formula; space group; system; theory; remark; result; measured
Al₆P₂AsSb₃; P3m1; -; r²SCAN; -; "a 4.131 angstrom; cell parameter along the c axis 20.47 angstrom"; -
CsNaHgS₂; Cmme; cadmium on the mercury site, 1 out of 6; r²SCAN; -; "a 6.570 angstrom; b 14.84 angstrom; cell parameter along the c axis 6.295 angstrom; doped-site bond distance d_avg, averaged over the 2 nearest neighbours 2.338 angstrom; relative change in volume per atom -0.131 %"; -
B11 TiAg; P4/nmm; -; r²SCAN; -; "a 2.899 angstrom; cell parameter along the c axis 8.158 angstrom"; a = 4.11 Å (tP4)
RbF₂; I4/mmm; chlorine on the fluorine site, 1 out of 16; r²SCAN; -; "a 3.918 angstrom; cell parameter along the c axis 7.689 angstrom; mean separation between the doped site and its nearest neighbour (NN) 1.659 angstrom; relative change in volume per atom 5.215 %"; -
ordered Ga₁.₅Al₀.₅Se₀.₅Te₂.₅; Cm; -; r²SCAN; -; "a 13.82 angstrom; b 4.169 angstrom; cell parameter along the c axis 12.14 angstrom"; -
CaAuAs; P31m; S substituting for As (next to 3 Au and 6 Ca), 1 in 9; r²SCAN; -; "a 7.372 angstrom; cell parameter along the c axis 4.160 angstrom; doped-site bond distance d_avg, averaged over the 9 nearest neighbours 3.053 angstrom; relative change in volume per atom 3.033 %"; -
YIn3; C2/m; -; r²SCAN; -; "a 11.42 angstrom; b 6.593 angstrom; cell parameter along the c axis 8.720 angstrom"; -
La₂ScPt₃Si₄; P4̄m2; -; r²SCAN; -; "a 4.264 angstrom; cell parameter along the c axis 10.58 angstrom"; -
paraelectric SbSI; Pnma; P substituting for Sb, 1 in 8; r2SCAN+D3(BJ); -; "a 8.650 angstrom; b 4.065 angstrom; cell parameter along the c axis 10.29 angstrom; doped-site bond distance d_avg, averaged over the 3 nearest neighbours 2.180 angstrom; relative change in volume per atom -0.150 %"; -
V2AlC MAX phase; P63/mmc; Cl substituting for C, 1 in 8; r²SCAN; -; "a 2.924 angstrom; cell parameter along the c axis 13.13 angstrom; doped-site bond distance d_avg, averaged over the 6 nearest neighbours 2.162 angstrom; relative change in volume per atom 2.915 %"; -
ordered MoGe₀.₇₅Si₁.₂₅; P4mm; -; r²SCAN; -; "a 3.246 angstrom; cell parameter along the c axis 15.92 angstrom"; -
Li₂O; P4₂/mnm; -; HSE; -; "a 4.271 angstrom; cell parameter along the c axis 3.052 angstrom; ρ_calc 1.783 g cm⁻³; nearest-neighbor distance averaged over all atoms 1.886 angstrom; separation of the closest pair of atoms 1.886 angstrom"; Li2O (Fm-3m): density 2.01 g/cm³ (288 to 293 K)
NiAg₂Cu₅; R3m; cadmium on the silver site (next to 6 Ag and 6 Cu), dopant: Cd, 25%; GGA-PBEsol; -; "a 2.650 angstrom; cell parameter along the c axis 50.67 angstrom; doped-site bond distance d_avg, averaged over the 12 nearest neighbours 2.732 angstrom; relative change in volume per atom 1.321 %"; -
Au₂Ag₇; P6̄2m; -; r²SCAN; -; "a 8.003 angstrom; cell parameter along the c axis 2.842 angstrom; ρ_calc 12.10 g cm⁻³; nearest-neighbor distance averaged over all atoms 2.809 angstrom; separation of the closest pair of atoms 2.786 angstrom"; -
NaLaOsH₆; F4̄3m; barium on the sodium site, 1 out of 8; r²SCAN; -; "a 7.394 angstrom; doped-site bond distance d_avg, averaged over the 12 nearest neighbours 2.721 angstrom; relative change in volume per atom 2.749 %"; -
rock-salt TaC; Fm3̄m; platinum on the tantalum site, 1 out of 16; r²SCAN; -; "a 4.466 angstrom; doped-site bond distance d_avg, averaged over the 6 nearest neighbours 2.248 angstrom; relative change in volume per atom 0.304 %"; -
ScCuSe₂; P3m1; -; HSE; -; "a 3.919 angstrom; cell parameter along the c axis 6.388 angstrom; ρ_calc 5.206 g cm⁻³; nearest-neighbor distance averaged over all atoms 2.482 angstrom; mean interatomic distance between selenium and its 3 nearest neighbouring atoms 2.518 angstrom"; ScCuSe2 (trigonal, P-3): density 5.39 g/cm³ (X-ray)
ordered CaSe₀.₂₅Te₀.₇₅; Cmmm; iodine on the selenium site, 1 out of 4; r²SCAN; -; "a 8.899 angstrom; b 12.59 angstrom; cell parameter along the c axis 4.454 angstrom; doped-site bond distance d_avg, averaged over the 6 nearest neighbours 3.299 angstrom; relative change in volume per atom 1.060 %"; -
ordered WSe₀.₅Te₁.₅; P6̄m2; bismuth on the tungsten site (site 1 of 3), 1 out of 12; r2SCAN+rVV10; -; "a 3.560 angstrom; cell parameter along the c axis 27.61 angstrom; doped-site bond distance d_avg, averaged over the 6 nearest neighbours 2.873 angstrom; relative change in volume per atom 3.798 %"; -
YPt₂Ge; P6₃/mmc; -; r²SCAN; -; "a 4.341 angstrom; cell parameter along the c axis 9.126 angstrom"; -
La₂PbSnO₆; R3; phosphorus on the oxygen site (3-fold site), 1 out of 24; r²SCAN; -; "a 6.085 angstrom; cell parameter along the c axis 15.67 angstrom; mean separation between the doped site and its nearest neighbour (NN) 2.491 angstrom; relative change in volume per atom 1.863 %"; -
Mg₂Cd₅Te₇; R3m; antimony on the tellurium site (site 6 of 7), 1 out of 21; r²SCAN; -; "a 4.612 angstrom; cell parameter along the c axis 79.31 angstrom; doped-site bond distance d_avg, averaged over the 4 nearest neighbours 2.776 angstrom; relative change in volume per atom -0.140 %"; -
Y₂CI₂; P3̄m1; -; r2SCAN+D3(BJ); -; "a 3.857 angstrom; cell parameter along the c axis 10.49 angstrom"; a = 3.922, c = 10.404 Å
SrPd2Ga3; P6/mmm; Zr substituting for Sr, 16.7% Zr; r²SCAN; -; "a 5.468 angstrom; cell parameter along the c axis 4.210 angstrom; doped-site bond distance d_avg, averaged over the 18 nearest neighbours 3.286 angstrom; relative change in volume per atom -2.367 %"; -
Rb2ZrBr6; I4/m; -; r²SCAN; -; "a 7.567 angstrom; cell parameter along the c axis 10.95 angstrom"; -
Ru2RhCo5; P3m1; -; GGA-PBEsol; doubtful; "a 2.588 angstrom; cell parameter along the c axis 16.11 angstrom"; -
Sc₂Se₃; R3̄; tin on the scandium site (site 3 of 3), 1 out of 16; r²SCAN; -; "a 6.721 angstrom; cell parameter along the c axis 19.06 angstrom; doped-site bond distance d_avg, averaged over the 6 nearest neighbours 2.811 angstrom; relative change in volume per atom 0.736 %"; -
ordered MgHf₀.₅Zr₀.₅Rh₂; P4/mmm; -; r²SCAN; -; "a 4.487 angstrom; cell parameter along the c axis 6.351 angstrom"; -
HfSi2; C2/c; Nb substituting for Si (next to 4 Hf and 4 Si), 1 in 20; r²SCAN; -; "a 3.768 angstrom; b 14.28 angstrom; cell parameter along the c axis 3.652 angstrom; doped-site bond distance d_avg, averaged over the 8 nearest neighbours 2.775 angstrom; relative change in volume per atom 1.183 %"; -
ordered Ca₄LaY₃Te₇.₅S₀.₅; Cm; -; r²SCAN; -; "a 15.25 angstrom; b 8.810 angstrom; cell parameter along the c axis 15.45 angstrom"; -
PbSnS2; R-3m; -; r²SCAN; -; "a 4.168 angstrom; cell parameter along the c axis 40.85 angstrom"; -
SrSb₂Se₄; Fdd2; -; r²SCAN; -; "a 13.01 angstrom; b 13.75 angstrom; cell parameter along the c axis 9.168 angstrom"; -